We ran PBE0 on orthorhombic I (space group Cmce) and found that its a is 8.356 Å, its lattice constant b is 4.718 Å and its lattice constant c is 9.942 Å. Experiment gives I (Cmce) a = 7.265, c = 9.791 Å (on the paper's own axes).

When orthorhombic CsCuZrS₃ (cesium copper zirconium sulfide) (space group Cmcm) is calculated with HSE06+D3, the a is 3.717 Å, the lattice constant b is 15.033 Å and the lattice constant c is 9.703 Å. Experimentally, it has a = 3.781 Å (single crystal, 293 K, single-crystal X-ray diffraction, on the paper's own axes).

We ran RPBE on perovskite CuF₃K (space group I4/mcm) and found that its a is 6.298 Å and its lattice constant c is 8.005 Å. Experiment gives CuF3K (I4/mcm) a = 5.857, c = 7.849 Å.

We ran PBE0 on orthorhombic Ag₈GeS₆ (space group Pna2₁) and found that its a is 15.251 Å, its lattice constant b is 7.571 Å and its lattice constant c is 10.695 Å. Experiment gives Ag8GeS6 (Pna21) a = 15.147, b = 7.469, c = 10.584 Å (powder X-ray diffraction, on the paper's own axes).